{"formula": "ZnInAsSe", "sg": "R3m", "case": "+1.5% biaxial strain in the (0001) plane", "xc": "HSE06", "calculated smallest direct gap [eV]": 1.028, "median energy of the optical transitions [eV]": 5.121, "energy relative to the unstrained cell [meV/atom]": 4.315, "mean in-plane stress, positive in tension [GPa]": 1.780}
{"formula": "Al₂NP", "sg": "#160", "case": "-0.8% biaxial strain in the (10-10) plane", "xc": "HSE06+D3(BJ)", "calculated smallest direct gap [eV]": 0.310}
{"formula": "In3Al3Sb2As4", "sg": "P3m1", "xc": "evGW0@r2SCAN", "calculated smallest direct gap [eV]": 1.051, "median energy of the optical transitions [eV]": 4.590}
{"formula": "As₂CuRb₅", "sg": "#166", "case": "on the lattice of Cs5CuAs2", "xc": "HSE06", "calculated smallest direct gap [eV]": 0.864}
{"formula": "HfS₃SeTi", "sg": "#6", "case": "+1.5% biaxial strain in the (100) plane", "xc": "HSE06+D3", "calculated smallest direct gap [eV]": 1.115, "energy relative to the unstrained cell [meV/atom]": 4.404, "mean in-plane stress, positive in tension [GPa]": 2.369}
{"formula": "orthorhombic tridymite (O₂Si)", "sg": "#20", "experiment": "O2Si (P42/mnm): optical gap = 8.75 eV (single crystal, 290 K, optical absorption threshold)", "xc": "v2-sregTM", "calculated smallest direct gap [eV]": 5.607}
{"formula": "Cl₆Mg₂Pb", "sg": "#162", "xc": "HSE06", "calculated smallest direct gap [eV]": 5.274, "median energy of the optical transitions [eV]": 10.64}
{"formula": "CdS₂Se₃Zn₄", "sg": "#160", "case": "-1.2% biaxial strain in the (0001) plane", "xc": "r2SCAN", "calculated smallest direct gap [eV]": 1.773}
{"formula": "AlB₂N₃", "sg": "#187", "xc": "HSE06", "calculated smallest direct gap [eV]": 0.955}
{"formula": "B₃InN₄", "sg": "#38", "case": "-0.75% biaxial strain in the (010) plane", "xc": "B1WC", "calculated smallest direct gap [eV]": 1.963}
{"formula": "As₂Ba₂Bi₂CaCd₂Mg", "sg": "#8", "xc": "HSE06", "calculated smallest direct gap [eV]": 0.681}
{"formula": "Al₃As₂InSb₂", "sg": "#160", "xc": "PBEsol0", "calculated smallest direct gap [eV]": 1.088}
{"formula": "PbClI", "sg": "C2/m", "xc": "DD-PBE0", "calculated smallest direct gap [eV]": 3.775}
{"formula": "BaLa₂O₄", "sg": "#63", "xc": "HSE06", "calculated smallest direct gap [eV]": 4.133}
{"formula": "C₂₄H₁₆", "sg": "#4", "experiment": "C24H16 (P21): optical gap = 2.21 eV (film, UV-vis absorption onset)", "xc": "HSE06+D3(BJ)", "calculated smallest direct gap [eV]": 1.627}
{"formula": "orthorhombic BeN₂Si", "sg": "#33", "case": "-1.5% biaxial strain in the (010) plane", "xc": "HSE06", "calculated smallest direct gap [eV]": 6.713, "hole mass (harmonic mean over directions) [m_e]": 0.721, "energy relative to the unstrained cell [meV/atom]": 7.010, "mean in-plane stress, positive in tension [GPa]": -8.904}